Computed values

HSE06@PBE gives a free-standing 2D crystal of lead tin oxide PbSnO₂ [#99] (2-layer) a calculated band gap of 2.06 eV.

LDA gives SnPb₂Si₃Ge₆ [#157] a calculated band gap of 0.00 eV.

HSE06@PBE gives InAlPSb [#160] a calculated band gap of 0.73 eV.

PBE+D4 predicts that a (112̄0) slab of BAlAsBi [#160] (t_film = 3.9 Å) has a calculated band gap of 1.07 eV.

PBEsol predicts that a sheet of AlGaSeS has a calculated band gap of 2.03 eV.

PBEsol predicts that a slab model of the (110) surface of Li (approx. thickness 11 Å, Sc instead of the outermost Li) has a calculated band gap of 0.00 eV.

LDA (VWN) predicts that the indium bromide InBr [#63] has a calculated band gap of 1.02 eV. When it is measured, the band gap is 2.13 eV (an indirect exciton gap, at 2 K, by wavelength-modulated absorption, on a single crystal).

AM05 gives TiTa2Co9 [Cmmm] a calculated band gap of 0.00 eV.

PBEsol gives Mg₂PtAg intermetallic [#123] a calculated band gap of 0.00 eV.

PBE0 gives Cu2HgI4 [P-42m] a calculated band gap of 1.72 eV. When Cu2HgI4 (I-42m) is measured, the band gap is 1.96 eV (film, optical measurement).

PBE0@PBE predicts that a (110) slab of zinc-blende InP [#216] (t_film = 10.5 Å) has a calculated band gap of 2.28 eV. When bulk InP (F-43m) is measured, the band gap is 1.35 eV (300 K).

HSE06@PBE gives ordered Ta₀.₅Nb₁.₅O₅ [#6] a calculated band gap of 4.47 eV.

PBE+D3(BJ) predicts that the potassium sodium lithium telluride KNaLi₂Te₂ [#51] has a calculated band gap of 2.06 eV.

HSE06@PBE predicts that the lutetium oxide Lu₂O₃ [#167] has a calculated band gap of 6.25 eV. Experimentally, Lu2O3 (Ia-3) has a band gap of 5.5 eV.

MS2 predicts that In3Al2NAs4 [R3m] has a calculated band gap of 0.00 eV.

PBE gives the (001) surface of TiGeSi [C2/c] (4.4 Å film) a calculated band gap of 0.00 eV.

PBEsol+SOC predicts that a slab model of the (100) surface of ordered PtGe₀.₅Si₀.₅ (film thickness ca. 7 Å, Miller indices {110} in the underlying tetragonal lattice, Sn substitution at the outermost Ge positions) has a calculated band gap of 0.00 eV.

PBE predicts that a (100) slab of calcium gallium aluminum antimonide Ca₃GaAl₂Sb [#44] (t_film = 8.6 Å) has a calculated band gap of 0.00 eV.

LDA predicts that In₂Ga₄Se₃S₃ [#8] has a calculated band gap of 0.78 eV.

HSE06@PBE gives the (110) surface of InAlSb2 [I-42d] (9.0 Å film) a calculated band gap of 1.27 eV.

LDA predicts that Al₂CTe [#160] has a calculated band gap of 0.00 eV.

GW (G0W0@PBE) predicts that vacancy-ordered double perovskite Rb₂SnBr₆ [#225] has a calculated band gap of 3.06 eV.

PBE0@PBE predicts that a (001) slab of hafnium tin oxide HfSnO₄ [#14] (t_film = 10.7 Å) has a calculated band gap of 4.90 eV.

HSEsol predicts that sinoite (Si₂N₂O) has a calculated band gap of 6.47 eV.

PW91 predicts that KNaBiNbO₆ [#216] has a calculated band gap of 0.75 eV.

HSE06 predicts that a free-standing 2D crystal of BiSc₂SbTe₆ has a calculated band gap of 1.36 eV.

HSE06 predicts that A7 P has a calculated band gap of 0.00 eV. Experiment gives P (black phosphorus) a band gap of 0.3 eV (multilayer).

optB88-vdW gives a (112̄0) slab of TlBiSeTe [#160] (t_film = 4.4 Å) a calculated band gap of 1.27 eV.

WC predicts that a (110) slab of chalcopyrite CuGaSe₂ (t_film = 11.9 Å) has a calculated band gap of 0.99 eV. Measurements on bulk CuGaSe2 (I-42d) find a band gap of 1.68 eV (bulk).

PBEsol predicts that the (100) surface of Al5P2As3 [I-4m2] (5.9 Å film) has a calculated band gap of 0.22 eV.

LDA gives the lithium gallium aluminum oxide Li₂GaAlO₄ [#12] a calculated band gap of 4.49 eV.

HSE06 predicts that InS [Pnnm] has a calculated band gap of 2.30 eV. In the lab, InS (Pnnm) shows a band gap of 1.9 eV (single crystal, 300 K, optical measurements).